formula & symmetry & system & theory & remark & result & experiment \\
\hline
Zn$_2$Mg$_2$SeTe$_3$ & No. 160 & +2% strain along [11$\bar{2}$0], no Poisson relaxation & HSE & - & computed smallest valence-to-conduction band gap at the same k-point 2.286 eV; elastic strain energy 2.686 meV/atom; uniaxial stress (+ tensile, − compressive) 1.435 GPa & - \\
SnPbSi$_2$O$_8$ & No. 10 & - & LDA & doubtful: it includes the strain energy of another functional's geometry & enthalpy of formation -2.13 eV/atom & - \\
Ca$_2$IrO$_3$ & No. 71 & - & GGA-PBEsol & - & enthalpy of formation -2.09 eV/atom & - \\
Zr2WS6 & C2/m & - & optB88-vdW & doubtful: it includes the strain energy of another functional's geometry & enthalpy of formation -1.35 eV/atom & - \\
LaPdSb & No. 216 & using the ErPdSb cell parameters & HSE & - & computed energy gap 0.64 eV & - \\
Sc$_2$CdGa$_3$ & No. 156 & - & PET-OMat-S (machine-learned potential) & - & Hill shear modulus 44.34 GPa; polycrystalline Young's modulus (Hill) 111.0 GPa; elastic stiffness constant C$_{11}$ 132.4 GPa; elastic stiffness constant C$_{12}$ 62.30 GPa; elastic stiffness constant C$_{13}$ 41.36 GPa; elastic stiffness constant C$_{33}$ 118.8 GPa & - \\
TaNiAs & P63/mmc & - & PET-OMat-S (machine-learned potential) & - & average volume per atom 14.8 Å3/atom & - \\
Sr$_2$BaAl & No. 99 & - & HSE & - & average volume per atom 45.8 Å3/atom & - \\
CdZn5S4Se2 & P3m1 & at 2 GPa & r²SCAN & - & unit-cell parameter a 3.887 Å; lattice constant c 19.21 Å; ρ$_{calc}$ 4.794 g/cm3; ⟨d$_{NN}$⟩ 2.343 Å; shortest Se nearest-neighbour distance 2.409 Å; longest Se–X distance (X = first-shell neighbor) 2.607 Å & - \\
Ca$_2$Al$_2$Se$_5$ & No. 46 & - & GGA-PBEsol & - & bulk modulus B$_0$ 52 GPa & - \\
double perovskite Ba$_2$MgWO$_6$ & - & - & PET-OMAD-S (machine-learned potential) & without LO-TO splitting & top zone-centre optical mode 800 cm⁻¹ & highest zone-centre phonon 812 cm⁻¹ (powder, Raman) \\
V4Au & I4/m & - & SOGGA11 & - & N(E) within ~0.2 eV of E$_F$ 1.233 states/eV per atom & - \\
La$_2$PtPb$_3$ & No. 44 & - & PET-OMAD-S (machine-learned potential) & - & min. optical phonon freq. at Γ (imag. as negative) 24.20 cm⁻¹ & - \\
TaAsO$_5$ & No. 85 & - & r2SCAN+D3(BJ)-ATM & - & enthalpy of formation -2.23 eV/atom & - \\
Ga3BNP3 & Cm & on the lattice of Ga3BNAs3 & r²SCAN & - & ⟨d$_{NN}$⟩ 2.052 Å; P-site bond distance averaged over the first neighbor shell 2.309 Å & - \\
IrAsS & No. 29 & - & PET-OMAD-S (machine-learned potential) & - & average volume per atom 16.1 Å3/atom & - \\
HfPtSSe$_3$ & No. 156 & +1.5% (0001) biaxial strain & HSE06+D3 & - & unit-cell parameter a 3.735 Å; lattice constant c 11.56 Å; ρ$_{calc}$ 7.638 g/cm3; ⟨d$_{NN}$⟩ 2.545 Å; shortest S nearest-neighbour distance 2.546 Å; longest S–X distance (X = first-shell neighbor) 2.546 Å & - \\
NbWO5 & Amm2 & - & r²SCAN & - & enthalpy of formation -2.51 eV/atom & - \\
Cu$_2$InAlSe$_4$ & No. 82 & - & HSE & - & computed energy gap 1.51 eV & - \\
SnTe & No. 166 & +0.75% (0001) biaxial strain & r2SCAN+rVV10 & - & min. optical phonon freq. at Γ (imag. as negative) 51.25 cm⁻¹ & - \\
Ti$_2$HfMoC$_4$ & No. 10 & - & GGA-PBEsol & - & N(E) within ~0.2 eV of E$_F$ 0.361 states/eV per atom; Hill shear modulus 204.2 GPa; polycrystalline Young's modulus (Hill) 494.2 GPa; Hill-averaged Poisson ratio 0.210; longitudinal acoustic velocity (polycrystalline average) 8.193 km s⁻¹; speed of sound (shear waves, polycrystal) 4.964 km s⁻¹ & - \\
HgPbCl$_6$ & No. 148 & using the HgSnCl$_6$ cell parameters & RS-DDH & - & computed smallest valence-to-conduction band gap at the same k-point 2.027 eV & - \\
CdPdNiIn & No. 216 & - & BLYP & - & average volume per atom 17.9 Å3/atom & - \\
diamond (C) & - & uniaxial strain ε = -1.2% along [111] & r²SCAN & without LO-TO splitting & top zone-centre optical mode 1360 cm⁻¹ & unstrained C (diamond, Fd-3m): highest zone-centre phonon 1332 cm⁻¹ (single crystal, T2g, Raman) \\